First-principles data

CsZnP (space group P63/mmc) was studied in SCAN+rVV10, where its formation energy per atom equals -0.51 eV per atom.
Within DFT-HSE06, Ti2CoAl2 (space group I4mm) (remark: doubtful: it includes the strain energy of another functional's geometry) is found to have a formation energy per atom of -0.38 eV per atom.
Within DFT-HSE06, Zr8NiPtAlGa (space group P4) (2 + 2 superlattice) is found to have a formation energy per atom of -0.49 eV per atom.
Ti2Rh (space group C2/m) was studied in PET-OMAD-S (machine-learned potential), where its formation energy per atom equals -0.52 eV per atom.
Within r2SCAN-L, V2SnSb (space group Pmma) (2 + 2 superlattice) (remark: doubtful: it includes the strain energy of another functional's geometry) is found to have a formation energy per atom of -0.09 eV per atom.
Within DFT (LDA), Ti4Sn2CP (space group P-6m2) (2 + 2 superlattice) (remark: doubtful: it includes the strain energy of another functional's geometry) is found to have a formation energy per atom of -0.81 eV per atom.
Within DFT-r2SCAN, Y2CrFeIn (space group Pmmm) (1 + 1 superlattice) is found to have a formation energy per atom of 0.07 eV per atom.
V3Cr3Au2 (space group R-3) (2 + 2 superlattice) was studied in OFR2 (remark: doubtful: it includes the strain energy of another functional's geometry), where its formation energy per atom equals 0.14 eV per atom.
IrGeP (space group Pmn21) was studied in DFT-r2SCAN, where its formation energy per atom equals -0.54 eV per atom.
Within AM05, Nb2Cr3Co (space group R-3m) (remark: doubtful: it includes the strain energy of another functional's geometry) is found to have a formation energy per atom of -0.06 eV per atom.
indium(I) sulfide (space group R-3m) was studied in DFT-PBEsol, where its formation energy per atom equals -0.31 eV per atom.
Within SCAN+rVV10, orthorhombic SrCuO2 (remark: doubtful: it includes the strain energy of another functional's geometry) is found to have a formation energy per atom of -2.01 eV per atom.
Ti2Ni2SiGe (space group Pmc21) (4 + 4 superlattice) was studied in DFT-r2SCAN, where its formation energy per atom equals -0.79 eV per atom.
Mg2Zn2S2SeTe (space group Pmm2) (1 + 1 superlattice) was studied in DFT-r2SCAN, where its formation energy per atom equals -1.10 eV per atom.
Within rSCAN, Cr2Ga (space group I4/mmm) (remark: doubtful: it includes the strain energy of another functional's geometry) is found to have a formation energy per atom of 0.11 eV per atom.
Within DFT-r2SCAN, HfTiC (space group R-3m) (2 + 2 superlattice) is found to have a formation energy per atom of -0.78 eV per atom.
AgCu2I4 (space group P-42m) was studied in DFT-PBEsol, where its formation energy per atom equals -0.34 eV per atom.
Ge2BiAsSe2 (space group Cm) (1 + 1 superlattice) was studied in rev-vdW-DF2, where its formation energy per atom equals -0.06 eV per atom.
Hf2Ni8AgHg (space group Pmn21) (2 + 2 superlattice) was studied in DFT-r2SCAN, where its formation energy per atom equals -0.31 eV per atom.
WIr2Ga (space group P4/mmm) was studied in DFT-PBEsol, where its formation energy per atom equals -0.39 eV per atom.
Within DFT-HSE06, CsRbAgCuTe2 (space group P3m1) (1 + 1 superlattice) is found to have a formation energy per atom of -0.74 eV per atom.
Cu4SnGeS2Te4 (space group Pmm2) (1 + 1 superlattice) was studied in DFT (LDA) (remark: doubtful: it includes the strain energy of another functional's geometry), where its formation energy per atom equals -0.16 eV per atom.
RuPtCuAl3 (space group Cmmm) (2 + 2 superlattice) was studied in DFT-PBEsol, where its formation energy per atom equals -0.66 eV per atom.
Within vdW-DF, IrGe (space group Pnma) (remark: doubtful: it includes the strain energy of another functional's geometry) is found to have a formation energy per atom of -0.12 eV per atom. Experimentally, IrGe (Pnma) has a formation enthalpy of -66.21 kJ/mol (direct synthesis calorimetry).
Within RPA@r2SCAN, TiNbC (space group P-3m1) (2 + 2 superlattice) is found to have a formation energy per atom of -0.61 eV per atom.
Within DFT-PBEsol, Ta2WFe (space group P4/mmm) is found to have a formation energy per atom of -0.11 eV per atom.
Within DFT-r2SCAN, ZrTaV4 (space group F-43m) (1 + 1 superlattice) is found to have a formation energy per atom of 0.01 eV per atom.
Within SCAN, SrPd2Al (space group Pmmn) (remark: doubtful: it includes the strain energy of another functional's geometry) is found to have a formation energy per atom of -0.87 eV per atom.
A sheet of NiTe was studied in rVV10, where its formation energy per atom equals 0.02 eV per atom.
Cr2Ru2Fe2InGa (space group P-4m2) (1 + 1 superlattice) was studied in N12, where its formation energy per atom equals 0.04 eV per atom.
Within DFT-r2SCAN, MnCdSe2 (space group P-6m2) (2 + 2 superlattice) (remark: not the ground state) is found to have a formation energy per atom of -0.72 eV per atom.
CuAgAl2O4 (space group R-3m) (1 + 1 superlattice) was studied in RPA@r2SCAN, where its formation energy per atom equals -2.29 eV per atom.